formula, space group, theory, remark, highest zone-center phonon [cm-1], measured
GaMnNd₃S₇, "P6₃, no. 173", r2SCAN meta-GGA, without LO-TO splitting, 382, -
Ca₂OTe, "P4/nmm, no. 129", r2SCAN meta-GGA, without LO-TO splitting, 421, -
Ba2CaCu2ZnO6, P4/mmm, r2SCAN meta-GGA, without LO-TO splitting, 785, -
BeKP₃O₉, "P2₁2₁2₁, no. 19", r2SCAN meta-GGA, without LO-TO splitting, 1373, -
NbPdCa₂O₆, "P2₁/m, no. 11", r2SCAN meta-GGA, without LO-TO splitting, 810, -
BaTi2O5, C2, r2SCAN meta-GGA, without LO-TO splitting, 885, highest zone-centre phonon 881.5 cm⁻¹ (confocal Raman)
LiGaN₄H₈, "P2₁, no. 4", r2SCAN+rVV10, without LO-TO splitting, 3568, -
PdSr₂H₄, "Pnma, no. 62", r2SCAN meta-GGA, without LO-TO splitting, 1483, -
AgCd2AlTe4, I-42m, r2SCAN+rVV10, without LO-TO splitting, 304, -
C₄H₇ClN₂Na₂O₄S, "Imma, no. 74", r2SCAN+rVV10, without LO-TO splitting, 3572, -
GaSbO₄, "Cmmm, no. 65", r2SCAN meta-GGA, without LO-TO splitting, 795, -
3R-AlCuO₂, -, r2SCAN meta-GGA, without LO-TO splitting, 773, "highest zone-centre phonon 767.2 cm⁻¹ (rhombohedral delafossite, Raman spectroscopy)"
chalcopyrite GaAgSe₂, -, r2SCAN+rVV10, without LO-TO splitting, 246, highest zone-centre phonon 252.1 cm⁻¹ (polarised infrared spectroscopy)
CrPSeS₃, "C2/m, no. 12", r2SCAN+rVV10, without LO-TO splitting, 599, -
RuAl2, I4/mmm, r2SCAN meta-GGA, without LO-TO splitting, 456, -
CuY₂Ge₄O₁₂, "P1̄, no. 2", r2SCAN meta-GGA, without LO-TO splitting, 886, -